SrLaNiTaO6 (Cm) | r²SCAN+U | V/N 13 Å³ per atom
SrNb4O6 (P4/mmm) | r²SCAN | V/N 13 Å³ per atom
spinel Lu2CdS4 | r²SCAN | V/N 24 Å³ per atom [observed: volume 23.41 Å³/atom (diffraction)]
MnV2O5 (Cmcm) | r²SCAN+rVV10 | V/N 13 Å³ per atom
Pr7MoNi8Bi8 (F-43m) | HSE06 | V/N 24 Å³ per atom
Ag4P2S7 (C2/c) | r²SCAN | V/N 21 Å³ per atom [observed: volume 21.02 Å³/atom (diffraction)]
CSe2 (Cmce), spin-restricted | r²SCAN+rVV10 | V/N 28 Å³ per atom
Rb2HgO2 (I4/mmm) | r²SCAN | V/N 24 Å³ per atom [observed: volume 24.20 Å³/atom (diffraction)]
Ni3Pt13 (Amm2) | r²SCAN | V/N 15 Å³ per atom
HfFeGe2 (Pbam) | r²SCAN | V/N 16 Å³ per atom
Fe9Ir3B4 (Pm) | r²SCAN | V/N 11 Å³ per atom
ThTaN3 (Pnma) | r²SCAN | V/N 13 Å³ per atom
La2Rh4P3 (I-4m2) | r²SCAN | V/N 18 Å³ per atom
Cu2ZnSiS4 (Pmn21) | r²SCAN | V/N 18 Å³ per atom [observed: volume 18.26 Å³/atom (296 K, diffraction)]
URh2Sn (I4/mmm) | r²SCAN | V/N 19 Å³ per atom
Ta6AlSb (Pm-3) | r²SCAN | V/N 18 Å³ per atom
Hf2ZrC2 (C2/m) | r²SCAN | V/N 15 Å³ per atom
Sc4O (Cmce) | r²SCAN | V/N 19 Å³ per atom
Mn2Cr3O12 (P21/c) | r²SCAN+U | V/N 14 Å³ per atom
LiYI4 (P2/m) | r²SCAN+D4 | V/N 38 Å³ per atom
ThPtGa3 (I4mm) | r²SCAN | V/N 19 Å³ per atom
YRu3B2 (P6/mmm) | r²SCAN | V/N 13 Å³ per atom [observed: volume 13.13 Å³/atom (diffraction)]
InGa26N27 (Fm-3m) | r²SCANh | V/N 9 Å³ per atom
HgZn3Te4 (Pmn21) | r²SCAN | V/N 30 Å³ per atom